DFT results

As₂Zn (#98) by PET-MAD-S 1.6+D3(BJ) (machine-learned potential) → elastic tensor component C44 40.71 GPa, Poisson's ratio (Hill) 0.245
Ni2Au (P-3m1) by EAM (force field) → elastic tensor component C44 37.49 GPa, highest Gamma-point phonon wavenumber of the calculated cell 240.8 cm^-1, Poisson's ratio (Hill) 0.373, longitudinal acoustic velocity (polycrystalline average) 3.673 km s⁻¹, shear sound speed (polycrystalline) 1.651 km s⁻¹, Debye temperature from elastic constants 234.0 K
Hf₄RuW (#123) by MACE-MPA-0 (machine-learned potential) → elastic tensor component C44 37.67 GPa, highest Gamma-point phonon wavenumber of the calculated cell 132.5 cm^-1, Poisson's ratio (Hill) 0.361, longitudinal acoustic velocity (polycrystalline average) 3.672 km s⁻¹, shear sound speed (polycrystalline) 1.712 km s⁻¹, Debye temperature from elastic constants 213.8 K
Co3Pt (P4/mmm) by EAM (force field) → elastic tensor component C44 96.50 GPa, highest Gamma-point phonon wavenumber of the calculated cell 292.0 cm^-1, Poisson's ratio (Hill) 0.366, longitudinal acoustic velocity (polycrystalline average) 4.494 km s⁻¹, shear sound speed (polycrystalline) 2.064 km s⁻¹, Debye temperature from elastic constants 302.6 K
Ge₂NbRu₃V (#160), SL with (m, n) = (1, 1) by PET-OMat-S (machine-learned potential) → elastic tensor component C44 81.23 GPa, highest Gamma-point phonon wavenumber of the calculated cell 251.4 cm^-1, Poisson's ratio (Hill) 0.321, longitudinal acoustic velocity (polycrystalline average) 5.929 km s⁻¹, shear sound speed (polycrystalline) 3.044 km s⁻¹, Debye temperature from elastic constants 407.8 K
Ag₂AlGaO₄ (#166), SL with (m, n) = (1, 1) by MACE-MPA-0 (machine-learned potential) → elastic tensor component C44 28.80 GPa, Poisson's ratio (Hill) 0.317
Cd₂Cs₂PSb (#99) by PET-OMat-S (machine-learned potential) → elastic tensor component C44 9.13 GPa, highest Gamma-point phonon wavenumber of the calculated cell 195.9 cm^-1, Poisson's ratio (Hill) 0.223, longitudinal acoustic velocity (polycrystalline average) 2.434 km s⁻¹, shear sound speed (polycrystalline) 1.454 km s⁻¹, Debye temperature from elastic constants 146.9 K
Ag₂AsCaPSr (#164), SL with (m, n) = (2, 2) by PBEsol → elastic tensor component C44 31.95 GPa, Poisson's ratio (Hill) 0.258, longitudinal acoustic velocity (polycrystalline average) 4.425 km s⁻¹, shear sound speed (polycrystalline) 2.526 km s⁻¹, Debye temperature from elastic constants 297.6 K
Co2AgSn (P4/mmm) by PBEsol → elastic tensor component C44 109.2 GPa, Poisson's ratio (Hill) 0.335, longitudinal acoustic velocity (polycrystalline average) 4.934 km s⁻¹, shear sound speed (polycrystalline) 2.458 km s⁻¹, Debye temperature from elastic constants 341.1 K
rutile O₂Sn by PBEsol → elastic tensor component C44 89.12 GPa, Poisson's ratio (Hill) 0.300, longitudinal acoustic velocity (polycrystalline average) 6.711 km s⁻¹, shear sound speed (polycrystalline) 3.585 km s⁻¹, Debye temperature from elastic constants 517.7 K [experimental value: C44 = 103.1 GPa (cassiterite (rutile structure), 298 K), Poisson's ratio = 0.291 (polycrystal, 293 K), longitudinal speed of sound = 7.062 km/s (rutile, 298 K, Hill average from single-crystal constants, ultrasonic pulse), transverse speed of sound = 3.81 km/s, Debye temperature = 570 K]